Computed values

double perovskite Ba2MnWO6 (Fm-3m)
functional: HSE06
highest vibration at Γ, without the longitudinal shift, in HSE06: 835 cm⁻¹
strength of the strongest infrared line in HSE06: 3631 km/mol per formula unit
strength per volume of all the infrared lines in HSE06: 78.78 km/mol per Å³
share of the strongest infrared line in the strength of all, in HSE06: 33 %
measured: highest zone-centre phonon 810 cm⁻¹ (powder, Raman)